Simulation summary

r²SCAN+rVV10 predicts that ilmenite-type MnNiO3 (R-3) has a K0 of 221 GPa.
PET-OMat-S (machine-learned potential) predicts that Sn3Ge2SiN8 (C2/m) has a K0 of 190 GPa.
r²SCAN predicts that C15 ZrZn2 (Fd-3m) has a K0 of 114 GPa.
PET-OMAD-S (machine-learned potential) gives RbH (Fm-3m) (on the lattice of CsH) a K0 of 6 GPa. Experimentally, RbH (Fm-3m) has a bulk modulus of 10 GPa (powder, high-pressure X-ray diffraction).
PET-OMat-S (machine-learned potential) predicts that B2 ScAl (Pm-3m) has a K0 of 77 GPa.
PET-OMat-S (machine-learned potential) gives TaMoO4 (I41md) (remark: doubtful: it relaxed to a cell whose proportions differ from the given one's by over 8%) a K0 of 203 GPa.
MACE-MPA-0 (machine-learned potential) gives GaN a K0 of 155 GPa. When it is measured, the bulk modulus is 188 GPa (hexagonal).
MACE-MPA-0 (machine-learned potential) gives CaZnO2 (P-6m2) a K0 of 100 GPa.
GGA-PBEsol predicts that BaB6 (Pm-3m) has a K0 of 151 GPa.
GGA-PBEsol gives Ti4CN3 (Pmmm) a K0 of 293 GPa.
MACE-MPA-0 (machine-learned potential) gives Ti12Zn2TlSn (P-6m2) a K0 of 112 GPa.
PET-OMAD-S (machine-learned potential) predicts that Ge8S3Se5 (P2/m) has a K0 of 64 GPa.
PET-MAD-S 1.6 (machine-learned potential) gives TaNbC2 (P-6m2) a K0 of 245 GPa.
PET-OMAD-S (machine-learned potential) gives ScInN2 (C2/m) a K0 of 181 GPa.
r²SCAN predicts that Heusler MnCo2Sb (Fm-3m) has a K0 of 182 GPa.
r²SCAN predicts that LiPd7 (Fm-3m) has a K0 of 162 GPa.
GGA-PBEsol gives low quartz (SiO2) a K0 of 32 GPa. Experimentally, it has a bulk modulus of 37 GPa (quartz, 298 K).
SevenNet-l3i5 (machine-learned potential) predicts that Ag5CuSn2 (Pmm2) has a K0 of 83 GPa.
optB88-vdW gives HfGeN2 (P4/mmm) a K0 of 186 GPa.
PET-OMAD-S (machine-learned potential) gives Sc2GaAlN4 (P4/mmm) a K0 of 219 GPa.
r²SCAN+rVV10 gives rock-salt SnS (Fm-3m) a K0 of 62 GPa. Experimentally, SnS (Pnma) has a bulk modulus of 38.68 GPa (polycrystal, 97% dense, ultrasonic speeds).
r²SCAN gives SiGe (P-6m2) a K0 of 85 GPa.
GGA-PBEsol gives wurtzite GaAs a K0 of 71 GPa. As measured, GaAs (cubic, F-43m) has a bulk modulus of 75 GPa.
PET-OMat-S+D3(BJ) (machine-learned potential) predicts that Se (P3121) has a K0 of 25 GPa. In the lab, it shows a bulk modulus of 8.3 GPa (298 K).
PET-OMat-S (machine-learned potential) predicts that Sn2SSe (R-3m) has a K0 of 51 GPa.
WC gives GeSi3 (P-4m2) a K0 of 85 GPa.
LDA predicts that InGaS2 (R3m) has a K0 of 38 GPa.
PET-OMat-S (machine-learned potential) gives Sn2Ge5C (P3m1) a K0 of 54 GPa.
MACE-MPA-0 (machine-learned potential) gives RhCoAl2 (P4/mmm) a K0 of 196 GPa.
PBE+U predicts that CsLiCrO4 (F-43m) has a K0 of 35 GPa.
SevenNet-l3i5 (machine-learned potential) gives B2AlSb3 (Imm2) a K0 of 64 GPa.
GGA-PBEsol gives CSi2 (P-3m1) a K0 of 140 GPa.